First-principles data

Cu3N in P6_322 was studied in r2SCAN, where its V/N equals 11 A^3/atom. When Cu3N (Pm-3m) is measured, the volume is 13.87 Å³/atom (diffraction).

Sr4N2Se in Cmcm was studied in r2SCAN, where its softest optical mode frequency at q = 0 (negative if unstable) equals 37.49 cm-1.